Crystal; Symmetry; System; Functional; Calculated band gap [eV]; experiment
yttrium molybdenum oxide Y₂Mo₄O₁₅; P2₁/c, no. 14; structure relaxed at the r²SCAN level; B3LYP; 5.13; optical gap 3.5 eV (roughly, from a Tauc plot for an indirect gap, at an unstated temperature, by diffuse reflectance, on a powder)
calcium germanide Ca₂Ge; Pnma, no. 62; structure relaxed at the r²SCAN level; r²SCANh; 0.96; -